Formula, Symmetry, System, Method, Result, measured
rock-salt MgO, -, "+3.6% biaxial strain parallel to (110), zero out-of-plane strain", BEEF-vdW, calculated band gap Eg 3.87 eV, unstrained MgO (Fm-3m): band gap = 7.8 eV (direct)
Sr₂SnO₄, P2₁/m, at p = 4 GPa, hybrid DFT (HSE06), calculated band gap Eg 4.25 eV, "Sr2SnO4 (Cmce) at ambient pressure: optical gap = 4.6 eV (roughly, at an unstated temperature, by optical absorption)"
Zr₂TaRh, Cmmm, -, BEEF-vdW, mean atomic volume 19.2 Å³/atom, -
BaAuZnIn, R3m, -, optB88-vdW, heat of formation -0.46 eV atom⁻¹, -
Ti3MoC2N2, Cmmm, -, MACE-MPA-0 (machine-learned potential), heat of formation -1.13 eV atom⁻¹, -
SrCdOSe, P63mc, -, DFT-PBEsol, Debye temperature derived from elastic moduli 246.2 K, -
WF₃, C2/m, under biaxial strain of +0.8% in the (001) plane, r2SCAN+rVV10, minimum optical phonon frequency ω_min at the Γ point (imaginary modes negative) 184.4 cm⁻¹, -
Ca₄PBiCl₂, P2/m, -, SevenNet-0+D3(BJ) (machine-learned potential), mean atomic volume 27.3 Å³/atom, -